Computed values

We ran LDA on HfZr2Se6 (P-31c) (+2% biaxial strain in the (0001) plane) and found that its calculated minimum direct energy gap is 0.906 eV.

When Ag2HgSnSTe3 (Cc) is calculated with WC (remark: doubtful: it includes the strain energy of another functional's geometry), the E_form is -0.1 eV per atom.

We ran PBEsol on LaTiNO2 (Pmma) and found that its average electron effective mass is 0.53 m0.

We ran optB88-vdW on HgPb2SnTe4 (P2/m) and found that its near-Fermi-level density of states (DOS, window half-width ≈ 0.2 eV) is 0.214 states/eV per atom.

When Cd3CuRhY3Zn (P-62c) (on the lattice of Mg3Y3RhCuZn) is calculated with PBEsol, the near-Fermi-level density of states (DOS, window half-width ≈ 0.4 eV) is 0.651 states/eV per atom.

We ran r2SCAN on C7Si5Ti2 (R3m) (-0.75% biaxial strain in the (0001) plane) and found that its calculated band gap is 1.2 eV.

We ran WC on Li2MoF6 (P312) (-1% biaxial strain in the (0001) plane) and found that its near-Fermi-level density of states (DOS, window half-width ≈ 0.2 eV) is 0.860 states/eV per atom, its spin polarisation in the vicinity of the Fermi level is 100 %, its max. atomic spin moment ms is 1.555 Bohr magnetons, its strain energy Es is 0.650 meV atom⁻¹ and its average in-plane stress (σxx + σyy)/2 (tensile > 0) is -0.867 GPa.

When ordered Mg0.25Cd0.75O (Pmmm) (-1.5% biaxial strain in the (001) plane) is calculated with PET-OMat-S (machine-learned potential), the volume is 13 Å^3/atom.

We ran r2SCAN on ordered Ta0.5Nb0.5As (Imm2) (-2.4% biaxial strain in the (001) plane) and found that its volume is 17 Å^3/atom.

We ran r2SCAN on tetragonal CoO6OsSr2 and found that its magnetization M is 0.5 μ_B/atom.

We ran SevenNet-l3i5 (machine-learned potential) on Cd2GeNa2Sn (P-6m2) and found that its elastic modulus C44 is 10.57 GPa, its ν (Hill average) is 0.316, its polycrystalline longitudinal elastic wave velocity vl is 3.108 km s⁻¹, its transverse elastic wave velocity in the polycrystal is 1.611 km s⁻¹ and its θD^el is 185.3 K.

We ran PET-OMat-S (machine-learned potential) on CrNaS2 (P-3m1) and found that its bulk elastic modulus is 58 GPa.

We ran optB86b-vdW on RhSn2 (I4/mcm) (-2% biaxial strain in the (110) plane) and found that its near-Fermi-level density of states (DOS, window half-width ≈ 0.2 eV) is 0.385 states/eV per atom.

We ran CHGNet 0.3.0+D3(BJ) (machine-learned potential) on HfS5TeZr2 (P1) (+1% biaxial strain in the (001) plane) and found that its volume is 24 Å^3/atom.

We ran HSE06+D3 on α-CF4 (C2/c) (at 1 GPa) (remark: doubtful: the pseudopotential, basis or grid may have caused an error) and found that its volume is 12 Å^3/atom. Measurements on CF4 (C2/c) at ambient pressure find a volume of 13.32 Å³/atom (diffraction).

We ran PET-OMAD-S (machine-learned potential) on Ba4In (I4/m) and found that its elastic modulus C44 is 11.32 GPa, its ν (Hill average) is 0.203, its polycrystalline longitudinal elastic wave velocity vl is 2.108 km s⁻¹, its transverse elastic wave velocity in the polycrystal is 1.286 km s⁻¹ and its θD^el is 115.1 K.

When CdCs4MgSn2 (C2/m) (C2/m order with 33% unlike pairs) is calculated with HSE06 (remark: doubtful: it includes the strain energy of another functional's geometry), the energy difference ΔE with respect to the C2/m arrangement having 100% dissimilar-atom pairs is -8.642 meV atom⁻¹.

When TeAs2 (P-3m1) (at 1 GPa) is calculated with HSE06+D3(BJ), the calculated band gap is 0.0 eV.

When Br6CeCs2 (P-3m1) is calculated with PBEsol+D3(BJ), the calculated minimum direct energy gap is 1.262 eV.

We ran r2SCAN on WTaSiGe3 (C2) and found that its near-Fermi-level density of states (DOS, window half-width ≈ 0.2 eV) is 0.394 states/eV per atom.

When CdInLiSe3 (Cm) (+1% biaxial strain in the (010) plane) is calculated with PBEsol, the hole eff. mass (directional harmonic avg.) is 0.363 m0, the strain energy Es is 1.012 meV atom⁻¹ and the average in-plane stress (σxx + σyy)/2 (tensile > 0) is 0.611 GPa.

When Ba2Sr4N3H3 (C2/m) (+0.5% biaxial strain in the (010) plane) is calculated with r2SCAN, the volume is 21 Å^3/atom.

We ran rMS-RPBEl on GaInLa6Mn2S14 (P3) (no spin) (remark: doubtful: it includes the strain energy of another functional's geometry) and found that its total energy relative to the ferromagnetically initialized calculation is 1317 meV per Mn atom.

We ran sX-LDA on Ca3Mg6Sb2NAs3 (P31m) and found that its average electron effective mass is 0.16 m0.